ScSiSe₃ (space group #148) by DFT-HSE06 => theoretical E_g 2.03 eV
Rb2NiP2 (space group Cmcm) by DFT-HSE06 => theoretical E_g 0.00 eV
Be2GaAsTe2 (space group P3m1) by DFT-HSE06 => theoretical E_g 2.00 eV
MnS₂ (space group #14) by DFT-r2SCAN => theoretical E_g 0.86 eV [expt.: MnS2 (Pa-3): band gap 2.0 eV (approximate value quoted from Zhou et al.)]
Ba(CN)₂ (space group #137) by DFT-HSE06 => theoretical E_g 5.91 eV
SiO₂ (space group #140) by DFT-HSE06 => theoretical E_g 6.85 eV [expt.: SiO2 (amorphous, fused silica): band gap 8.9 eV]
PbSbO₂I (space group #65) by DFT-HSE06 => theoretical E_g 2.35 eV [expt.: PbSbO2I (alloy, I4/mmm): band gap 2.48 eV (UV/Vis diffuse reflectance)]
γ′-Fe₂Ni₂N by DFT-r2SCAN => theoretical E_g 0.00 eV
TbMgCu (space group #189) by DFT-PBE (remark: 4f levels left out) => theoretical E_g 0.00 eV
CdCN2 (space group R3) by r²SCAN+rVV10 => theoretical E_g 2.08 eV
Cs₂CuSb (space group #84) by DFT-HSE06 => theoretical E_g 1.79 eV
CrCl₃ (space group #12) by DFT-HSE06 => theoretical E_g 3.88 eV [expt.: optical gap 3.1 eV (monoclinic layered, optical transmission)]
RbLuSe₂ (space group #166) by GW (G₀W₀@r²SCAN) => theoretical E_g 3.56 eV
Tb₂TeO₆ (space group #149) by DFT-r2SCAN (remark: 4f levels left out) => theoretical E_g 3.38 eV
Bi₂CrO₆ (space group #121) by DFT-HSE06 => theoretical E_g 3.50 eV [expt.: Bi2CrO6 (phase not stated): band gap 2.05 eV]
BaF2 (space group I4/mmm) by DFT-PBE => theoretical E_g 4.33 eV [expt.: BaF2 (Fm-3m): band gap 10.5 eV]
BiHfTaO₆ (space group #7) by DFT-r2SCAN => theoretical E_g 4.22 eV
Mn₂VO₄ (space group #74) by DFT-r2SCAN => theoretical E_g 0.32 eV
BaMg5Sb4 (space group I-4m2) by DFT-HSE06 => theoretical E_g 1.22 eV
SnReF₈ (space group #65) by DFT-r2SCAN => theoretical E_g 1.52 eV
Sr2MgTeO6 (space group C2/m) by an optimally tuned hybrid with spin-orbit coupling => theoretical E_g 5.68 eV
BeMn₂O₄ (space group #62) by DFT-HSE06 => theoretical E_g 1.99 eV
Sc₃Zr₂P₄ (space group #12) by r²SCAN+rVV10 => theoretical E_g 0.00 eV
Cs₂ThCl₆ (space group #225) by DFT-HSE06 => theoretical E_g 6.39 eV
Rb₂Ge₂O₃ (space group #199) by DFT-HSE06 => theoretical E_g 2.51 eV
Eu₂OIF (space group #67) by r²SCAN+rVV10 => theoretical E_g 0.00 eV
CuF3 (space group R-3c) by DFT-r2SCAN => theoretical E_g 1.83 eV
BaSrScTaO₆ (space group #82) by DFT-HSE06 => theoretical E_g 4.88 eV
KBi (space group P21/c) by DFT-HSE06 => theoretical E_g 0.83 eV
AgMnP₂S₆ (space group #5) by r²SCAN+rVV10 => theoretical E_g 0.10 eV
AgSn₃SbTe₅ (space group #160) by DFT-HSE06 => theoretical E_g 0.23 eV
Na₆(C₂)(CN₂)₂ (space group #12) by DD-RSH-CAM => theoretical E_g 7.20 eV